Simulation summary

ScNbO4 (P21/c) | PET-OMat-S (machine-learned potential) (remark: without LO-TO splitting) | maximum zone-center phonon frequency (no LO-TO splitting) 749 1/cm
SiSn (P6$_{3}$mc, no. 186) | PBE | elastic modulus C$_{44}$ 29.92 GPa | Poisson's ratio ν$_{H}$ in the Hill approximation 0.228 | empirically predicted hardness H$_{V}$ 5.591 GPa | isotropic aggregate V$_{P}$ 4.906 km/s | S-wave velocity of the polycrystalline material 2.913 km/s | Debye temperature from elastic constants 316.5 K
hafnium titanium nitride Hf$_{2}$Ti$_{5}$N$_{7}$ (Immm, no. 71) | rSCAN | near-Fermi-level density of states (DOS, window half-width ≈ 0.4 eV) 0.374 states/eV per atom
strontium zirconium tin oxide Sr$_{3}$ZrSn$_{2}$O$_{9}$ (Cmmm, no. 65) | r2SCAN | formation energy per atom -2.87 eV per atom
tin monoxide (Cmc2$_{1}$, no. 36) | r2SCAN+rVV10 | CBM effective mass 0.29 mₑ
dichromium phosphide (I4$_{1}$/amd, no. 141) | PBE (remark: doubtful) | mean atomic volume 12.7 Å3/atom; vs measured: Cr2P (Imm2): volume 12.10 Å³/atom (diffraction)
intermetallic MnFe$_{6}$Co (P4/mmm, no. 123), ordering with P4/mmm symmetry, 0% of pairs unlike | PBEsol | near-Fermi-level density of states (DOS, window half-width ≈ 0.4 eV) 0.996 states/eV per atom | spin polarization near the Fermi level 22.86 % | maximum local spin moment 2.277 Bohr magnetons
cesium mercury selenide Cs$_{2}$HgSe (Fm$\bar{3}$m, no. 225) | PBE+D3(BJ) (remark: doubtful) | hole effective mass (harmonic mean over directions) 0.977 mₑ
wurtzite magnesium selenide | GLLB-SC | calculated energy gap 5.02 eV; vs measured: MgSe (zinc blende, F-43m): band gap 4.05 eV (300 K)
silica (I4/mmm, no. 139) | PBE+rVV10L (remark: doubtful: it includes the strain energy of another functional's geometry) | formation energy per atom -2.81 eV per atom; vs measured: SiO2 (phase not stated): formation enthalpy -217.5 kcal/mol (298 K, rotating bomb calorimetry)
intermetallic CuIn$_{2}$ (Amm2, no. 38), 1.5 GPa | LDA | calculated energy gap 0.00 eV
Mg3Cu2O5 (I4/mmm) | PBE (remark: without LO-TO splitting) | maximum zone-center phonon frequency (no LO-TO splitting) 536 1/cm
tungsten molybdenum sulfide WMo$_{2}$S$_{6}$, two-dimensional crystal, ε$_{biax}$ = +2.4% in plane | RPBE+SOC | ionisation energy 5.65 eV
HfSSe (C2/m) | rev-vdW-DF2 (remark: without LO-TO splitting) | maximum zone-center phonon frequency (no LO-TO splitting) 305 1/cm
gallium(II) sulfide, two-dimensional crystal | PBE | in-plane ⟨Y$_{2D}$⟩ 76.44 N/m
r-BN (R3m) | LDA | mean atomic volume 8.4 Å3/atom; vs measured: BN (F-43m): volume 5.91 Å³/atom (diffraction)
sodium hydroxide (R3m, no. 160), [0001], [11$\bar{2}$0] shear strain component = +0.75% | PBEsol (remark: doubtful) | hole effective mass (harmonic mean over directions) 1.363 mₑ
LaMn2Ni3 (P6/mmm) | r2SCAN | near-Fermi-level density of states (DOS, window half-width ≈ 0.2 eV) 0.519 states/eV per atom | spin polarization near the Fermi level -40.09 % | maximum local spin moment 3.515 Bohr magnetons
Zr$_{2}$GeSiO$_{8}$ (I$\bar{4}$, no. 82) | AM05 | calculated energy gap 4.01 eV
tin dioxide (C222$_{1}$, no. 20) | PBE+D3(BJ) | calculated energy gap 2.22 eV; vs measured: SnO2 (P42/mnm): band gap 3.5 eV (approximate)
TlAlPAs (P3m1, no. 156) | SevenNet-0 (machine-learned potential) | Voigt–Reuss–Hill shear modulus 19.23 GPa | Young's modulus (Voigt–Reuss–Hill average) 52.01 GPa | elastic modulus C$_{11}$ 89.13 GPa | elastic modulus C$_{12}$ 43.74 GPa | elastic modulus C$_{13}$ 42.26 GPa | elastic modulus C$_{33}$ 93.67 GPa
barium magnesium selenide BaMgSe$_{2}$ (R$\bar{3}$m, no. 166), 2 GPa | PBE (remark: without LO-TO splitting) | maximum zone-center phonon frequency (no LO-TO splitting) 237 1/cm
intermetallic Nb$_{3}$W$_{3}$Al$_{2}$ (R32, no. 155) | r2SCAN (remark: doubtful: it includes the strain energy of another functional's geometry) | formation energy per atom -0.14 eV per atom
Pt2AuAg (P2/m) | PET-MAD-S 1.6 (machine-learned potential) | mean atomic volume 16.2 Å3/atom
zirconium molybdenum nitride ZrMo$_{3}$N$_{4}$ (P2/m, no. 10) | WC | formation energy per atom -1.05 eV per atom
PtPd3Ni2Si3 (Amm2), +2% uniaxial strain along [100] | LDA | mean atomic volume 12.8 Å3/atom
tantalum niobium vanadium oxide TaNb$_{2}$VO$_{10}$ (P$\bar{4}$, no. 81) | PW91 (remark: doubtful) | hole effective mass (harmonic mean over directions) 1.857 mₑ
GaB$_{3}$N$_{3}$P (Pmm2, no. 25), 2 GPa | rev-vdW-DF2 | calculated energy gap 1.48 eV
magnesium zinc fluoride Mg$_{3}$ZnF$_{8}$ (C2/m, no. 12) | WC | mean atomic volume 11.4 Å3/atom
stannite CuZn$_{2}$InSe$_{4}$ | PET-OMAD-S (machine-learned potential) | mean atomic volume 23.2 Å3/atom
gallium bismuthide (F$\bar{4}$3m, no. 216), same cell size and shape as GaSb | PET-OMAD-S (machine-learned potential) | bulk modulus B$_{0}$ 65 GPa
intermetallic LiCuIn$_{2}$ (F$\bar{4}$3m, no. 216) | PET-MAD-S 1.6 (machine-learned potential) | lowest optical phonon frequency at Γ (imaginary shown as negative) 30.38 1/cm